When the (110) surface of TiAg2Al in P4/mmm (6.3 Å film) is calculated with r2SCAN+rVV10, the work function is 4.35 eV.

When a neutral interstitial H atom in TiTa2VSi8 in C2, no. 5 (36-atom simulation cell, with respect to the elemental phases) is calculated with HSE06 (remark: doubtful: it includes the strain energy of another functional's geometry), the defect formation energy is 1.50 eV.

When a (100) slab of Sc5SiSe4 in I4/m, no. 87 (slab thickness = 8.6 Å) is calculated with PBEsol, the density of states within about 0.2 eV of the Fermi level is 0.505 states/eV per atom.

When the (11-20) surface of Ti2Ni3Si4 in P-3m1 (7.6 Å film) is calculated with HSE06, the work function is 4.45 eV.

When V4Fe4Ir5 in I4/m, no. 87 is calculated with PBEsol+DMFT, the largest lasting moment of a d shell in the paramagnet is 0.509 μB, the largest instantaneous moment of a d shell is 1.893 μB and the mass enhancement of the quasiparticles is 1.450.

We ran r²SCAN on half-Heusler VRuSb and found that its lattice constant a is 6.007 Å. In the lab, it shows a = 6.065 Å (experimental value quoted from Evers et al.).

When Ni2GeS4 in Fd-3m, no. 227 is calculated with r2SCAN+rVV10, the volume is 16.5 Å³/atom.

When an ultrathin sheet of TaPtSe5 in Cmcm, no. 63 (2 ML) is calculated with rev-vdW-DF2, the work function is 5.53 eV.

When Cr substituting for Nb in Ta3NbW4 in Pmmm (1 in 4) is calculated with vdW-DF-cx, the density of states within about 0.4 eV of the Fermi level is 0.696 states/eV per atom.

We ran HSE06 on the (010) surface of CaZnAs in C2/m (10.5 Å film) and found that its calculated smallest direct gap is 1.082 eV.

We ran PBEsol on the (11-20) surface of Mg2Cd3SeTe4 in R3m (6.8 Å film) and found that its ionization energy is 5.49 eV.

When a (110) slab of Hf3GaN in Cmcm, no. 63 (slab thickness = 12.7 Å) is calculated with r²SCAN, the mean distance to the nearest neighbour is 2.301 Å, the distance between the film's outermost nuclei is 11.59 Å and the shortest distance between two atoms is 2.050 Å.

We ran HISS on W2Mo13 in P-1, no. 2 and found that its density of states within about 0.4 eV of the Fermi level is 0.401 states/eV per atom.

When a (010) slab of Pd2InSb in P21/c, no. 14 (slab thickness = 9.4 Å) is calculated with HSE06, the calculated band gap is 0.00 eV.

We ran r²SCAN on a (100) slab of HfMo2Ga2 in P4/mbm, no. 127 (slab thickness = 10.3 Å) and found that its surface energy is 2.67 J/m2.

We ran r²SCAN on a neutral Co vacancy (next to 5 Ge and 8 Ni) in Co2Ni6SiGe3 in Pm (24-atom cell, from the pure elements) and found that its defect formation energy is 0.05 eV.

When Cr substituting for Ti in AlB2-type TiB2 in P6/mmm (12.5% Cr) is calculated with HSE06, the density of states within about 0.4 eV of the Fermi level is 0.150 states/eV per atom, the spin polarisation near the Fermi level is 31.38 %, the net spin moment of the cell is 2.138 μB and the largest spin moment on one atom is 2.413 μB.

When Si-site Pb (next to 4 Mn and 1 Si) in MnFeSi4 in P4/mmm, no. 123 (1/36 substitution) is calculated with r2SCAN+rVV10 (remark: doubtful), the net spin moment of the cell is 9.291 μB.

When an ultrathin sheet of TiSnSSe3 in Cm, no. 8 (layer count 1) is calculated with HSE06+D3(BJ), the density of states within about 0.2 eV of the Fermi level is 0.107 states/eV per atom.

We ran r²SCAN on the (11-20) surface of La2YO3 in P-3m1 (10.5 Å film) and found that its calculated band gap is 0.00 eV.

We ran HISS on a (010) slab of Sr2Bi2O2S3 in C2/m, no. 12 (slab thickness = 4.0 Å) and found that its electron affinity is 2.26 eV.

When Sr-site In in Sr3ScRhO6 in R-3c, no. 167 (1/12 substitution) is calculated with r2SCAN+D3(BJ)-ATM, the net spin moment of the cell is 1 μB and the largest spin moment on one atom is 0.209 μB.

We ran HSEsol on a (010) slab of Pt5In in C2/m, no. 12 (slab thickness = 8.5 Å) (remark: doubtful: it includes the strain energy of another functional's geometry) and found that its surface energy is 2.24 J/m2.

When a neutral H-site vacancy in Ca5P3H in P63/mcm, no. 193 (36-atom simulation cell, with respect to the elemental phases) is calculated with r²SCAN, the defect formation energy is 1.23 eV.